DFT results

* ThAl2YO5N [Pmc21, #26]: r2SCAN magnetic moment 0.00 μB per atom
* RbFeO2 [Pbca]: r2SCAN+U magnetic moment 0.00 μB per atom
* Zn4Ta2N [P3, #143]: r2SCAN ρ 10.84 g/cm^3, formation energy with respect to competing phases 76 meV atom⁻¹, cohesive energy 4.19 eV/atom, D(E_F) 0.28 per eV per atom
* Fe2NiLi2O5 [C2/m, #12]: r2SCAN+U formation energy -1.79 eV/atom
* FeW2B2 [Immm, #71]: r2SCAN calculated electronic band gap 0.00 eV
* CsLiMnS2 [I-4m2]: HSE06 calculated E_g (direct) 3.90 eV, ρ 3.51 g/cm^3, formation energy with respect to competing phases -30 meV atom⁻¹
* WCo3N5 [P3m1, #156], ISPIN = 1: r2SCAN cell volume per atom 10.0 Å3/atom
* CoLu [I41/amd, #141]: r2SCAN ρ 9.98 g/cm^3, formation energy with respect to competing phases 106 meV atom⁻¹, cohesive energy 4.63 eV/atom, D(E_F) 0.42 per eV per atom
* ScSi3 [I4/mmm, #139]: r2SCAN ρ 3.43 g/cm^3, formation energy with respect to competing phases 166 meV atom⁻¹, cohesive energy 4.78 eV/atom, D(E_F) 0.38 per eV per atom
* GeW2O7 [C2]: r2SCAN+U+rVV10 ρ 8.59 g/cm^3, formation energy with respect to competing phases 62 meV atom⁻¹
* Mn4VTa [F-43m, #216]: r2SCAN formation energy 0.02 eV/atom
* NbAlSrBaO6 [F-43m, #216]: HSE06 calculated E_g (direct) 4.49 eV
* Cr2SrLi2Se5 [P21/m, #11]: r2SCAN calculated electronic band gap 0.86 eV
* Co9Ta2Hf(10-10) slab [P-3m1, #164]: r2SCAN surface energy per unit area 2.57 J/m2
* BiHgLi [F-43m, #216]: r2SCAN+rVV10 rigidity modulus 12 GPa, E 33 GPa
* WPtCl6 [P-3, #147]: r2SCAN+rVV10 ρ 5.38 g/cm^3, formation energy with respect to competing phases 79 meV atom⁻¹, cohesive energy 3.70 eV/atom, D(E_F) 0.23 per eV per atom
* Li2FeF4 [C2/m]: r2SCAN+U calculated electronic band gap 3.14 eV
* TcTiO4 [Pnc2, #30]: a test of r2SCAN's magnetic order (no splitting calculated) (remark: not an altermagnet) mean altermagnetic spin-splitting energy calculated with the HSE06 hybrid functional 0.000 eV
* Ca2Si(11-20) slab [P-62m, #189]: r2SCAN (remark: may be polar) surface energy per unit area 0.77 J/m2
* BaFe2O3(OH)2·7H2O [P-1, #2]: derived from the RPA on the spins' coupling (on r2SCAN+U's orbitals) RPA stabilisation of the most favourable antiparallel state with respect to the ferromagnet 251 meV per magnetic atom
* Ni3BIO8 [R-3m, #166]: r2SCAN+U ρ 4.61 g/cm^3, formation energy with respect to competing phases 139 meV atom⁻¹
* NbAl2MnLi3O7 [P3m1, #156]: r2SCAN+U magnetization allowing for noncollinear spins 0.00 T, m_net per magnetic atom (spins free to rotate) 0.00 μ_B
* Y2C3Sb [Cm, #8]: r2SCAN+rVV10 ρ 5.11 g/cm^3, formation energy with respect to competing phases 95 meV atom⁻¹, cohesive energy 6.36 eV/atom, D(E_F) 0.22 per eV per atom
* AlZrMoS5 [C2/m]: r2SCAN+rVV10 magnetic moment 0.00 μB per atom
* Tc3MnO8(010) slab [C222, #21]: r2SCAN surface energy per unit area 1.01 J/m2
* Cu2InGaS4 [I-42m], (001) surface: r2SCAN surface energy per unit area 0.40 J/m2
* CrMgCuLiO4 [P2/m, #10]: r2SCAN+U largest atomic magnetic moment 2.43 μ_B, magnetization 0.00 T, energy by which FM order is favored over the best competing order -29 meV per magnetic atom
* Ga3In2N5 [P21, #4]: r2SCAN calculated electronic band gap 1.21 eV [experiment: Ga3In2N5 (alloy, P63mc): band gap = 2.05 eV (film, optical transmission)]
* RaTl2GeTe4(211) slab [P-421c, #114]: r2SCAN surface energy per unit area 0.28 J/m2
* CoAgSnGe2 [P21]: r2SCAN magnetic moment 0.06 μB per atom
* SrCaAlAsO6 [Cm]: HSE06 calculated electronic band gap 3.82 eV
* Cs2PtI2Cl4 [I4/mmm]: r2SCAN+rVV10 cell volume per atom 31.9 Å3/atom